DFT results

alpha-quartz SiO2 (P3221); PET-OMAD-S (machine-learned potential); average volume per atom 13 A^3/atom; vs experiment: volume = 12.58 Å³/atom (diffraction)
MgTiCuIn (P4mm); PBEsol; average volume per atom 17 A^3/atom
Cl6Cu2Zr (R-3); r2SCAN+D3(BJ); average volume per atom 23 A^3/atom
HfPtSi (F-43m); MACE-MPA-0 (machine-learned potential); average volume per atom 19 A^3/atom; vs experiment: HfPtSi (Pnma): volume = 15.91 Å³/atom (diffraction)
Mg2Sc2Zn (I4/mmm); HSE06; average volume per atom 21 A^3/atom
Al2PAs (P3m1), -2.4% biaxial strain in the (0001) plane; HSE06; average volume per atom 21 A^3/atom
GaTlF6 (R-3); PBEsol; average volume per atom 14 A^3/atom
HgZn4Te5 (Imm2); PET-OMAD-S (machine-learned potential); average volume per atom 29 A^3/atom